- AlLaSi (space group #109), +2% isotropic strain within the (001) plane: PBE lattice constant a 4.411 Å, unit-cell edge length c 14.53 Å, crystallographic density D<sub>x</sub> 4.559 g/cm3, mean nearest-neighbour distance 2.714 Å, minimum first-shell distance around Al 2.445 Å, d<sub>max</sub> from Al to its first coordination shell 2.504 Å; vs observed: unstrained AlLaSi (body-centered tetragonal, LaPtGe-type, I41md): a = 4.308, c = 14.662 Å (powder x-ray diffraction)
- MnO<sub>4</sub>W (space group #13), magnetic ordering: ferromagnetic: PBEsol lattice constant a 4.733 Å, b-axis lattice constant 5.712 Å, unit-cell edge length c 4.983 Å, crystallographic density D<sub>x</sub> 7.465 g/cm3, mean nearest-neighbour distance 1.897 Å, cell angle beta (conventional cell) 91.16 deg; vs observed: MnO4W (P2/c): a = 4.83, b = 5.76, c = 4.994 Å (X-ray diffraction, on the paper's own axes); MnO4W (monoclinic, P2/c): density 7.261 g/cm³ (X-ray)
- AlFeLa<sub>2</sub>O<sub>6</sub> (space group #123), at 12 GPa: PBE lattice constant a 3.750 Å, unit-cell edge length c 7.558 Å, crystallographic density D<sub>x</sub> 7.135 g/cm3, mean nearest-neighbour distance 2.025 Å, minimum first-shell distance around Fe 1.875 Å, d<sub>max</sub> from Fe to its first coordination shell 1.920 Å
- NiAs-type CrSb (space group P63/mmc), no spin: PBEsol lattice constant a 4.138 Å, unit-cell edge length c 4.848 Å, crystallographic density D<sub>x</sub> 8.026 g/cm3, mean nearest-neighbour distance 2.552 Å; vs observed: CrSb (NiAs type, P63/mmc): a = 4.118, c = 5.471 Å; CrSb (hexagonal, P63/mmc): density 7.11 g/cm³ (298 K)